Simulation summary

compound & space group & system & theory & result & measured \\
\hline
Cd5Se3Te2 & Imm2 & - & r2SCAN & lowest optical phonon frequency at Γ (imaginary shown as negative) 30.28 cm^-1 & - \\
kesterite CZTSe & I-4 & ε_biax = -1% in the (001) plane & PBEsol & lowest optical phonon frequency at Γ (imaginary shown as negative) 58.76 cm^-1; isotropic average of the lattice thermal conductivity tensor at room temperature 7.690 W/mK; lattice thermal conductivity perpendicular to the c axis at room temperature 7.662 W/mK; c-axis κ_lat at room temperature 7.745 W/mK; orientation-averaged phonon thermal conductivity at room temperature for isotopically pure material 7.806 W/mK & unstrained Cu2ZnSnSe4 (I-4): thermal conductivity 3.3 W/(m K) (300 K), thermal conductivity 3.2 W/(m K) \\
molybdenum diarsenide & C2/m & shear strain of +4.5% between the [001] and [010] directions & PBEsol & lowest optical phonon frequency at Γ (imaginary shown as negative) 135.6 cm^-1 & - \\
monoclinic NO2 & P21/c & at 4 GPa & r2SCAN+D3(BJ) & lowest optical phonon frequency at Γ (imaginary shown as negative) 70.85 cm^-1 & - \\